Calculated properties

| Crystal | Space group | Case | Method | Remark | Result | lab value |
|---|---|---|---|---|---|---|
| InGa2P3 | C2 | neutral In interstitial, 36-atom cell | HSE06 | - | computed widest gap near the Fermi level 1.111 eV; computed gap between filled and empty levels 0.000 eV | - |
| trigonal Ru₂Co₅Ni₃ | P3m1 | Fe atom occupying a Co lattice site (FeCo) (next to 9 Co and 3 Ru), 20% Fe | r2SCAN | - | density of states within about 0.4 eV of the Fermi level 0.977 states/eV per atom; spin polarisation near the Fermi level -37.80 %; largest spin moment on one atom 2.763 μB | - |
| U2TlSe6 | Immm | (100) surface, 3.9 Å film | PBEsol | - | mean distance to the nearest neighbour 2.873 Å; distance between the film's outermost nuclei 3.901 Å; shortest distance between two atoms 2.739 Å | - |
| tetragonal Zr₅Fe₄Co | P4/mmm | - | HSE06 | doubtful: it includes the strain energy of another functional's geometry | formation energy 0.0 eV/atom | - |
| Sr4Bi2Sb | I-42d | Ga substituting for Sb, 1 in 4 | r2SCAN | doubtful: a label or description may not fit the structure that was computed | mean distance from the doped site to its 8 nearest neighbours 3.515 Å | - |
| orthorhombic potassium hydrosulfide | Pmc2₁ | - | HSE06 | - | computed band gap 4.1 eV | - |
| monoclinic CASN | P2₁ | (100) surface plane, 4.9 Å film | r2SCAN | - | surface energy 1.6 J/m2 | - |
| tetragonal Na₂AgPO₄ | I4̄2m | neutral P monovacancy (VP), 32-atom cell, from the pure elements | MS2 | doubtful: it includes the strain energy of another functional's geometry | formation energy 12.0 eV | - |
| orthorhombic Ba₂WO₅ | Pnma | - | DD-RSH-CAM | - | computed widest gap near the Fermi level 5.381 eV; computed gap between filled and empty levels 5.381 eV | band gap = 3.9 eV (powder, UV-vis diffuse reflectance) |
| LaPtAuSi2 | P4/nmm | - | AM05 | - | computed band gap 0.0 eV | - |
| orthorhombic Ti₅Ru₆Zn | Immm | - | r2SCAN+SOC | - | density of states within about 0.4 eV of the Fermi level 0.491 states/eV per atom | - |
| GaAl5P3As3 | Pm | neutral As vacancy (site 1 of 3), 24-atom cell | PBE0-1/3 | doubtful | computed widest gap near the Fermi level 0.827 eV; net spin moment of the cell 0.250 μB; largest spin moment on one atom 0.036 μB | - |